DFT results

[LDA] hcp Ag (P6_3/mmc), -2% (0001) biaxial strain: density of states within about 0.2 eV of the Fermi level = 0.286 states/eV per atom, mean Fermi velocity = 13.16 10⁵ m/s, mean in-plane stress, positive in tension = -5.151 GPa
[LDA] TaNbRu2 (I4/mmm), at p = 2.5 GPa: density of states within about 0.2 eV of the Fermi level = 1.090 states/eV per atom, mean Fermi velocity = 4.124 10⁵ m/s
[PBE] TiCoPtAl (Pmmm), -0.8% (001) biaxial strain: density of states within about 0.2 eV of the Fermi level = 0.734 states/eV per atom, mean Fermi velocity = 3.117 10⁵ m/s, spin polarisation near the Fermi level = 25.31 %, largest spin moment on one atom = 0.888 μB, energy relative to the unstrained cell = 1.988 meV/atom, mean in-plane stress, positive in tension = -2.378 GPa
[SCAN] LaPd5 (P6/mmm), +1.5% biaxial strain in the (0001) plane: density of states within about 0.2 eV of the Fermi level = 0.798 states/eV per atom, mean in-plane stress, positive in tension = 2.810 GPa
[PBE] rock-salt HfN (Fm-3m), at 4.5 GPa: density of states within about 0.2 eV of the Fermi level = 0.307 states/eV per atom, mean Fermi velocity = 10.82 10⁵ m/s, Drude plasma energy (mean over directions) = 9.219 eV, resistivity times mean free path, ρλ (mean over directions) = 6.568 10⁻¹⁶ Ω m² [measured: HfN (Fm-3m): plasma energy 8.09 eV (film, 295 K, Drude-Lorentz fit to published optical spectra)]
[revPBE+D3(BJ)] C15 KBi2 (remark: doubtful): density of states within about 0.2 eV of the Fermi level = 0.631 states/eV per atom
[LDA] AgIn (C2/m), -3.6% equibiaxial strain in (001), other strain components zero: density of states within about 0.2 eV of the Fermi level = 0.299 states/eV per atom, mean Fermi velocity = 12.35 10⁵ m/s
[LAK] Ti2NbN3 (P-3m1), +1.5% uniaxial strain along [0001]: density of states within about 0.2 eV of the Fermi level = 0.441 states/eV per atom
[PBEsol] PbSnHfNbO6 (F-43m): density of states within about 0.2 eV of the Fermi level = 0.408 states/eV per atom
[revPBE] B2 YRh (Pm-3m): density of states within about 0.2 eV of the Fermi level = 0.556 states/eV per atom
[r2SCAN] NaBiH6 (R-3), -1.5% (0001) biaxial strain (remark: doubtful): density of states within about 0.2 eV of the Fermi level = 0.033 states/eV per atom
[RPBE] BaCaFe2O6 (P4/mmm), spin polarization neglected: density of states within about 0.2 eV of the Fermi level = 1.428 states/eV per atom
[revPBE] TaAu7 (Im-3m): density of states within about 0.2 eV of the Fermi level = 1.500 states/eV per atom
[PBE] fcc Ni: density of states within about 0.2 eV of the Fermi level = 1.658 states/eV per atom, mean Fermi velocity = 2.870 10⁵ m/s, spin polarisation near the Fermi level = -79.17 %, largest spin moment on one atom = 0.721 μB, Drude plasma energy (mean over directions) = 7.079 eV, resistivity times mean free path, ρλ (mean over directions) = 4.161 10⁻¹⁶ Ω m² [measured: ordered moment 0.6 μB (fcc, for Ni, 0 K, neutron diffraction), plasma energy 4.9 eV; Ni (Fm-3m): product of resistivity and mean free path 18.3 10⁻¹⁶ Ω m² (film, 295 K, by Fuchs' model, Fuchs-Sondheimer fit of resistivity against thickness)]
[LAK] Sn5Si2C3 (Cm), using the Ge5Si2C3 cell parameters (remark: doubtful): density of states within about 0.2 eV of the Fermi level = 0.303 states/eV per atom
[rVV10] L12 Cu3Ag, -2% (001) biaxial strain: density of states within about 0.2 eV of the Fermi level = 0.277 states/eV per atom